Compound; Space group; System; Method; Remark; Result; experiment
MgZn₂S₂Te; No. 44; -1.6% uniaxial strain along [100]; r²SCAN; -; "mean phonon thermal conductivity κph at a temperature of 300 K 9.196 W/m·K; mean κ_lat of the monoisotopic crystal at room temperature 9.563 W/m·K"; -
ordered CdSe₀.₅S₀.₅; No. 115; 3 + 3 superlattice; r²SCAN; doubtful: the k-mesh, or the interpolation on it, may be too coarse; "mean phonon thermal conductivity κph at a temperature of 300 K 7.138 W/m·K; κph ∥ c at room temperature 6.170 W/m·K; mean κ_lat of the monoisotopic crystal at room temperature 7.322 W/m·K"; -
Ge₅C; No. 119; -; PET-OMAD-S (machine-learned potential); "metallic, and in good metals electrons carry most of the heat; the lattice part leaves out scattering by electrons, so may be too high"; "mean phonon thermal conductivity κph at a temperature of 300 K 18.79 W/m·K; phonon thermal conductivity perpendicular to the c-axis at room temperature 20.87 W/m·K; κph ∥ c at room temperature 14.62 W/m·K; mean κ_lat of the monoisotopic crystal at room temperature 20.62 W/m·K"; -
Mg2ZnO3; P-6m2; -1% biaxial strain in the (0001) plane; r²SCAN; -; "mean phonon thermal conductivity κph at a temperature of 300 K 24.54 W/m·K; phonon thermal conductivity perpendicular to the c-axis at room temperature 22.38 W/m·K; κph ∥ c at room temperature 28.85 W/m·K; mean κ_lat of the monoisotopic crystal at room temperature 25.52 W/m·K"; -
Sr₂ZnO₂I₂; No. 12; -; r²SCAN; -; "mean phonon thermal conductivity κph at a temperature of 300 K 1.760 W/m·K; mean κ_lat of the monoisotopic crystal at room temperature 1.766 W/m·K"; -
PbFCl-type SrFI; -; -; PET-MAD-S 1.6 (machine-learned potential); -; "mean phonon thermal conductivity κph at a temperature of 300 K 2.301 W/m·K; phonon thermal conductivity perpendicular to the c-axis at room temperature 3.140 W/m·K; κph ∥ c at room temperature 0.623 W/m·K; mean κ_lat of the monoisotopic crystal at room temperature 2.302 W/m·K"; -
HfSiO4; I41/amd; at 10 GPa; PET-OMAD-S (machine-learned potential); -; "mean phonon thermal conductivity κph at a temperature of 300 K 22.79 W/m·K; phonon thermal conductivity perpendicular to the c-axis at room temperature 22.44 W/m·K; κph ∥ c at room temperature 23.50 W/m·K; mean κ_lat of the monoisotopic crystal at room temperature 22.98 W/m·K"; HfSiO4 (I41/amd) at ambient pressure: thermal conductivity 11 W/(m K) (polycrystal, 295 K), thermal conductivity 13.3 W/(m K) (polycrystal, 97.6% dense, 303 K, laser flash and hot disk)
Ca5Mg3Si4; P-43m; -; r²SCAN; -; "mean phonon thermal conductivity κph at a temperature of 300 K 3.616 W/m·K; mean κ_lat of the monoisotopic crystal at room temperature 3.651 W/m·K"; -
α-quartz SiO₂; No. 154; -2% biaxial strain in the (0001) plane; PET-OMAD-S (machine-learned potential); -; "mean phonon thermal conductivity κph at a temperature of 300 K 7.086 W/m·K; phonon thermal conductivity perpendicular to the c-axis at room temperature 5.072 W/m·K; κph ∥ c at room temperature 11.11 W/m·K; mean κ_lat of the monoisotopic crystal at room temperature 7.102 W/m·K"; "unstrained SiO2 (P3121): thermal conductivity 10.4 W/(m K) (single crystal, along c, 300 K, TPRC recommended value from compiled measurements); unstrained SiO2 (quartz, P3121): thermal conductivity 7.6 W/(m K) (293 K); unstrained SiO2 (α-quartz, P3121): thermal conductivity 6.8 W/(m K) (single crystal, in the basal plane, 273 K)"
wurtzite-derived Mg₂SbN₃; -; -2.4% uniaxial strain along [001]; PET-OMat-S (machine-learned potential); -; "mean phonon thermal conductivity κph at a temperature of 300 K 32.60 W/m·K; mean κ_lat of the monoisotopic crystal at room temperature 33.76 W/m·K"; -
BeCd₂ZnTe₄; No. 160; -; GGA-PBEsol; doubtful: two programs disagree under PBEsol; "mean phonon thermal conductivity κph at a temperature of 300 K 3.855 W/m·K; mean κ_lat of the monoisotopic crystal at room temperature 3.950 W/m·K"; -
AlB2N2P; I-4m2; at 5 GPa; PET-OMat-S (machine-learned potential); -; "mean phonon thermal conductivity κph at a temperature of 300 K 64.54 W/m·K; phonon thermal conductivity perpendicular to the c-axis at room temperature 69.44 W/m·K; κph ∥ c at room temperature 54.73 W/m·K; mean κ_lat of the monoisotopic crystal at room temperature 66.20 W/m·K"; -
ScSeF; No. 63; -; PET-MAD-S 1.6 (machine-learned potential); -; "mean phonon thermal conductivity κph at a temperature of 300 K 4.590 W/m·K; mean κ_lat of the monoisotopic crystal at room temperature 4.640 W/m·K"; -
Na₂HgO₂; No. 139; -1% uniaxial strain along [100]; PET-OMAD-S+D3(BJ) (machine-learned potential); -; "mean phonon thermal conductivity κph at a temperature of 300 K 7.310 W/m·K; phonon thermal conductivity perpendicular to the c-axis at room temperature 6.768 W/m·K; κph ∥ c at room temperature 8.393 W/m·K; mean κ_lat of the monoisotopic crystal at room temperature 7.359 W/m·K"; -
chalcopyrite CuInS2; I-42d; -3% biaxial strain in the (001) plane; PET-MAD-S 1.6 (machine-learned potential); -; "mean phonon thermal conductivity κph at a temperature of 300 K 6.621 W/m·K; phonon thermal conductivity perpendicular to the c-axis at room temperature 6.012 W/m·K; κph ∥ c at room temperature 7.839 W/m·K; mean κ_lat of the monoisotopic crystal at room temperature 6.643 W/m·K"; unstrained CuInS2 (chalcopyrite, I-42d): thermal conductivity 0.037 W/(cm K)
B4 MgSe; -; -; GGA-PBEsol; -; "mean phonon thermal conductivity κph at a temperature of 300 K 16.00 W/m·K; phonon thermal conductivity perpendicular to the c-axis at room temperature 15.17 W/m·K; κph ∥ c at room temperature 17.68 W/m·K; mean κ_lat of the monoisotopic crystal at room temperature 17.07 W/m·K"; -